First-principles data

Q: What does GGA-PBE give for orthorhombic barium titanium tin oxide (Ba₃Ti₂SnO₉) in Amm2, #38?
A: The average electron effective mass is 2.34 m0.

Task: estimate the GGA-PBEsol result for rhombohedral RhPt intermetallic in R-3m, #166 (+1.2% [1-100]/[11-20] shear strain).
Answer: density of states N(E) averaged over approximately EF ± 0.2 eV 1.677 states/eV per atom, average Fermi velocity 4.357 10⁵ m/s, E_strain 0.697 meV/atom and shear stress σs 1.332 GPa

Task: estimate the PET-OMat-S (machine-learned potential) result for Na3Ag2Cl5 in C2/m (+0.75% uniaxial strain along [001]).
Answer: E_strain 0.116 meV/atom and applied uniaxial stress (σ > 0 for tension) 0.223 GPa

Q: What does AM05 give for monoclinic ordered GaP₀.₂₅As₀.₇₅ in Cm, #8 (remark: doubtful: it includes the strain energy of another functional's geometry)?
A: The formation energy is -0.3 eV/atom.

Task: estimate the LAK result for tetragonal ordered Mg₀.₆Cd₀.₄O in I4/mmm, #139.
Answer: average electron effective mass 0.28 m0

Q: What does GFN1-xTB (tight binding) give for AlB3N2P2 in P3m1?
A: The density of states N(E) averaged over approximately EF ± 0.2 eV is 0.166 states/eV per atom.

Task: estimate the LDA result for spinel cadmium thiochromite in Fd-3m, #227.
Answer: largest atomic spin magnetic moment 2.824 Bohr magnetons
Experimentally, CdCr2S4 (Fd-3m) has an ordered moment of 3 μB (normal cubic spinel, single crystal, for Cr, 2 K, SQUID magnetometry).

Q: What does PW91 give for tetragonal CABB (Cs₂AgBiBr₆) in P4/mmm, #123 (ordered, space group P4/mmm, 67% unlike pairs) (remark: doubtful: it includes the strain energy of another functional's geometry)?
A: The ΔE relative to the Fm-3m configuration is 30.71 meV/atom.

Q: What does GGA-PBEsol give for trigonal copper manganese nitride (Cu₂MnN₂) in P-3m1, #164?
A: The ρ_calc is 7.417 g cm⁻³, the mean nearest-neighbor separation is 2.019 angstrom, the lattice constant a is 2.854 angstrom, the length of lattice vector c is 6.664 angstrom and the average Cu-site bond length (3 nearest neighbors) is 2.094 angstrom.

Task: estimate the r²SCAN result for orthorhombic AuPb₂Sn₂ intermetallic in Ccc2, #37 ((001) in-plane biaxial strain of -1%).
Answer: longest Au–X distance (X = first-shell neighbor) 3.010 angstrom and lattice strain Δd/d0 of the (001) planes 1.151 %

Q: What does PBE+U give for CoF2 in P42/mnm (remark: without LO-TO splitting)?
A: The highest optical phonon frequency at Γ is 510 cm⁻¹.

Q: What does GGA-PBE give for pyrite-type CdSe₂ in Pa-3, #205 (under biaxial strain of +2% in the (001) plane, other dimensions fixed)?
A: The orientationally averaged effective hole mass (harmonic average) is 0.430 m0.